In2GaAs3 (I-4m2), +3% biaxial strain in the (001) plane by DFT (PBEsol) → lattice constant a 4.330 Å, lattice constant c 17.30 Å, density 5.368 g/cm³, mean distance to the nearest neighbour 2.581 Å, shortest distance from As to its first shell of neighbours 2.524 Å, longest distance from As to its first shell of neighbours 2.644 Å
LiC (Immm), +4.5% (001) biaxial strain by DFT (PBEsol) → lattice constant a 3.749 Å, lattice constant b 5.049 Å, lattice constant c 5.263 Å, density 1.264 g/cm³, mean distance to the nearest neighbour 1.768 Å, shortest distance from Li to its first shell of neighbours 2.273 Å; vs experiment: LiC (Immm): a = 3.652, b = 4.831, c = 5.434 Å (diffraction, on the paper's own axes); unstrained LiC (orthorhombic, Immm): density = 1.3 g/cm³
MgCdSTe (P3m1), +2% biaxial strain in the (0001) plane by DFT (PBE) → lattice constant a 4.471 Å, lattice constant c 7.012 Å, density 4.055 g/cm³, mean distance to the nearest neighbour 2.589 Å, shortest distance from S to its first shell of neighbours 2.453 Å, longest distance from S to its first shell of neighbours 2.672 Å
Co2BaK2F8 (R-3m) by PBE+U → lattice constant a 6.162 Å, lattice constant c 21.29 Å
ZrTe2 (P-3m1) by PBE+D3(BJ) → lattice constant a 3.876 Å, lattice constant c 6.541 Å, density 6.762 g/cm³, mean distance to the nearest neighbour 2.887 Å; vs experiment: a = 3.95 Å (CdI2 type), density = 6.38 g/cm³
Ni3PSn2Cl (R3m), -2% uniaxial strain along [11-20] by DFT (PBE) → lattice constant a 5.506 Å, lattice constant c 13.64 Å, density 6.766 g/cm³, mean distance to the nearest neighbour 2.333 Å, shortest distance from Sn to its first shell of neighbours 2.649 Å, longest distance from Sn to its first shell of neighbours 3.280 Å
Ge2SbAsTe5 (P3m1) by rev-vdW-DF2 → lattice constant a 4.212 Å, lattice constant c 16.88 Å, density 6.275 g/cm³, mean distance to the nearest neighbour 2.958 Å
D022 Al3Ti, -2.4% [110] uniaxial strain by DFT (PBE) → lattice constant a 3.800 Å, lattice constant c 8.656 Å, density 3.423 g/cm³, mean distance to the nearest neighbour 2.654 Å, shortest distance from Al to its first shell of neighbours 2.654 Å, longest distance from Al to its first shell of neighbours 2.880 Å; vs experiment: unstrained Al3Ti (tetragonal, I4/mmm): a = 3.849 Å; unstrained Al3Ti (I4/mmm): density = 3.4 g/cm³